DFT results

Co2KSb2 in I4/mmm
functional: r²SCAN+rVV10
volume per atom: 23 Å^3/atom

BBi25O40 in P23
functional: DFT-r2SCAN
formation energy per atom: -1.3 eV per atom

CsScTe2 in P63/mmc
functional: r²SCAN+rVV10
formation energy per atom: -1.5 eV per atom

GeO15Sn12Sr4 in P3
functional: DFT-HSE06
theoretical Eg: 0.0 eV

SrCaLaTaO6 in P21
functional: a hybrid's calculation of manganese's light (HSE06 ΔSCF on r²SCAN+U's structure, scaled to measurement)
Mn²⁺ photoluminescence (PL) energy: 1.96 eV

O4SiZn2 in Fd-3m
functional: DFT-r2SCAN
volume per atom: 10 Å^3/atom
experimental value: O4SiZn2 (R-3): volume = 12.52 Å³/atom (diffraction)

BaCu2O4 in Cmmm
functional: DFT-HSE06
theoretical direct gap Eg^dir: 3.01 eV

Mg2Ni2O9Ta2 in P3c1, (10-10)-oriented surface
functional: r²SCAN+U
surface energy per unit area: 1.3 J m⁻²

Al5NiRu4 in P4/m
functional: DFT-r2SCAN
spin polarization of the current (negative for minority spin): 0.00 %
smallest principal plasma frequency: 4.80 eV
ωp (maximum over directions): 5.69 eV
ρ0λ: 10.1 10⁻¹⁶ Ω m²
ρ × λ (best axis): 7.2 10⁻¹⁶ Ω m²
ρλ figure of merit along the least favorable axis: 12.6 10⁻¹⁶ Ω m²

monoclinic AsFeO4
functional: DFT-r2SCAN
magnetic moment: 0.0 Bohr magnetons per atom

IrSiTe in P21/c
functional: r²SCAN+rVV10
mass density: 9.98 g/cc
atomisation energy per atom: 5.35 eV per atom

CuO7P2Rh in P21
functional: r²SCAN+rVV10
magnetic moment: 0.0 Bohr magnetons per atom

Cu6Sn4Si6P12S in I-43m
functional: a learned potential, on slabs that it relaxed and DFT didn't
⟨γ⟩_Wulff (MLIP-relaxed slabs, not DFT-relaxed): 1.08 J m⁻²
percentage area of the dominant form in the equilibrium habit, from slabs optimised with a machine-learned interatomic potential and not DFT: 40 %
equilibrium crystal shape (ECS) flatness (slabs relaxed by ML potential, not DFT): 1
Wulff shape elongation (MLIP-relaxed slabs, no DFT relaxation): 1
Wulff shape sphericity (MLIP-relaxed slabs, no DFT relaxation): 0.97

Ag2Al2GeS8Sn3 in P21
functional: r²SCAN+rVV10
volume per atom: 23 Å^3/atom

Ge15Nb17V16 in Cm
functional: DFT-r2SCAN
formation energy per atom: -0.5 eV per atom

MgN2Zr in R-3m, neutral missing nitrogen atom
functional: r²SCAN with the RPA's correction
RPA-corrected nitrogen vacancy formation energy: 3.67 eV

Bi4La14O12S15 in C2/m
functional: r²SCAN+rVV10
magnetic moment: 0.0 Bohr magnetons per atom

RbKY2Ti2Sn2O12 in P21
functional: DFT-HSE06
theoretical direct gap Eg^dir: 4.03 eV

B18Nb4Pt6Ti5 in P-3m1, (0001)-oriented surface
functional: DFT-r2SCAN
surface energy per unit area: 0.8 J m⁻²

O2RbSc2Sn in P-3m1
functional: DFT-r2SCAN
magnetic moment: 0.0 Bohr magnetons per atom

Ba2MoO6Pb in P21/c
functional: DFT-HSE06
theoretical direct gap Eg^dir: 2.17 eV

Al2GeTe in I-42d
functional: DFT-HSE06
theoretical direct gap Eg^dir: 1.61 eV

BrCuHgTe in Pmma
functional: HSE06+D3
volume per atom: 28 Å^3/atom

CaO5Zr2 in Cmcm
functional: DFT-r2SCAN
remark: without LO-TO splitting
highest optical phonon frequency at Γ: 719 cm-1